[PBE] C2 Sc1 Ti1 [R-3m, no. 166], uniaxially strained by -1% along [0001]: theoretical band gap = 0.0 eV
[r2SCAN] rock-salt LaAs [Fm-3m, no. 225]: longitudinal speed of sound in a polycrystal = 4.642 km/s, transverse speed of sound in a polycrystal = 2.718 km/s, elastic Debye temperature = 289.5 K
[PBE] F2 H1 In1 [P4/mmm, no. 123], under biaxial strain of +3% in the (001) plane, other dimensions fixed: mean distance to the nearest neighbour = 2.023 Å, shortest distance from F to its first shell of neighbours = 2.191 Å, longest distance from F to its first shell of neighbours = 2.191 Å
[PBEsol] CoPd3Cu2Sn6 [P-3m1], on the lattice of CoAu3Cu2Sn6: mean distance to the nearest neighbour = 2.663 Å, mean distance from the Pd site to its 8 nearest neighbours = 2.767 Å
[optB86b-vdW] Mo1 Se1 Te1 [R3m, no. 160], (0001) biaxial strain, ε = +1.2%: energy relative to the unstrained cell = 3.476 meV/atom, mean in-plane stress, positive in tension = 2.024 GPa
[SCAN] As1 Se3 Tl3 [R3m, no. 160]: volume = 30 Å³ per atom; vs lab value: volume = 28.50 Å³/atom (diffraction)
[PET-OMat-S (machine-learned potential)] Mo1 Nb1 S8 W2 [Pmm2, no. 25] (remark: doubtful: it includes the strain energy of another functional's geometry): formation energy = -0.9 eV per atom
[LDA] In1 N2 Sc1 [Pmn21, no. 31]: theoretical band gap = 1.5 eV
[PBEsol] Al3 Mo1 Ni1 Pt1 [Amm2, no. 38], uniaxially strained by -1.2% along [100]: density of states within about 0.2 eV of the Fermi level = 0.713 states/eV per atom, energy relative to the unstrained cell = 0.574 meV/atom, uniaxial stress, positive in tension = -0.691 GPa
[HSE06@PBE] In2Al8P5Sb5 [Cm], +1.5% uniaxial strain along [010]: theoretical smallest direct gap = 1.192 eV
[rev-vdW-DF2] Se3 Te1 W2 [P3m1, no. 156], (0001) biaxial strain, ε = +1%: volume = 22 Å³ per atom
[PBEsol] As1 Ca6 Cl6 P1 [P4/mmm, no. 123]: lowest optical phonon at the zone centre (negative if imaginary) = 58.48 cm⁻¹
[PBEsol] Hg5 Se4 Te1 [I-4m2, no. 119]: volume = 30 Å³ per atom
[PBE] TaAlAs [C2]: volume = 17 Å³ per atom
[PBEsol] Al2 Ba1 Hf1 O6 [R32, no. 155]: volume = 11 Å³ per atom
[PBE] RbCaInP2 [P-4m2], +1.2% biaxial strain in the (001) plane: energy relative to the unstrained cell = 1.829 meV/atom, mean in-plane stress, positive in tension = 0.676 GPa
[PET-MAD-S 1.6+D3(BJ) (machine-learned potential)] Al1 In1 N4 Sc2 [P-4m2, no. 115], (001) biaxial strain, ε = +0.75%: energy relative to the unstrained cell = 0.597 meV/atom, mean in-plane stress, positive in tension = 0.927 GPa
[revPBE] YSc2N3 [Cmcm] (remark: doubtful: the gap is so narrow that the bands may be crossed or inverted): theoretical smallest direct gap = 0.225 eV
[PBE] As1 Er1 La1 P1 [R3m, no. 160], uniaxially strained by +1% along [0001]: mean transverse strain = -0.302 %
[PBEsol] Ru2Cu [Fm-3m] (remark: doubtful: the cell is unstable against strain in DFT): elastic constant C11 = 201.8 GPa, elastic constant C12 = 229.5 GPa, elastic constant C44 = -202.2 GPa
[PBEsol] Hf1 S8 Zr3 [P-43m, no. 215] (remark: doubtful): mean electronic relative permittivity = 14.05
[PET-OMAD-S (machine-learned potential)] S1 Se1 Zn2 [P3m1, no. 156], (0001) biaxial strain, ε = +1%: energy relative to the unstrained cell = 1.823 meV/atom, mean in-plane stress, positive in tension = 1.372 GPa
[r2SCAN] TlSe-type InGaSe2, (110) biaxial strain, ε = +0.75%: strain normal to the (110) plane = -0.626 %
[PBE] N2 Ti1 Zr1 [P4/mmm, no. 123], uniaxially strained by +3% along [001]: volume = 11 Å³ per atom
[PET-OMat-S (machine-learned potential)] Au2 In1 [P63/mmc, no. 194], under 5 GPa pressure: volume = 19 Å³ per atom
[PBE+D3(BJ)] In4Se3S [P3m1], +1% uniaxial strain along [1-100], other dimensions held: mean distance to the nearest neighbour = 2.628 Å, shortest distance from S to its first shell of neighbours = 2.562 Å, longest distance from S to its first shell of neighbours = 2.567 Å
[MACE-MPA-0 (machine-learned potential)] TaMoPt2 [Pmm2]: volume = 16 Å³ per atom
[PBE+D3] S1 Se3 Sn2 [P-3m1, no. 164]: theoretical smallest direct gap = 1.039 eV
[PET-OMAD-S (machine-learned potential)] N6 Nb2 Ti1 Zr3 [Pm, no. 6], uniaxially strained by +1% along [100]: volume = 11 Å³ per atom
[MACE-MPA-0 (machine-learned potential)] Cu1 O1 S1 Y1 [Pmm2, no. 25], under 20 GPa pressure: volume = 15 Å³ per atom
[r2SCAN] Co2ZrSn2 [I4/mmm]: density of states at the Fermi level = 0.628 states/eV per atom
[CHGNet 0.3.0 (machine-learned potential)] CdSeMoO6, sheet, +0.5% biaxial strain in its plane: energy relative to the unstrained cell = 0.234 meV/atom, mean in-plane stress, positive in tension = 0.489 N/m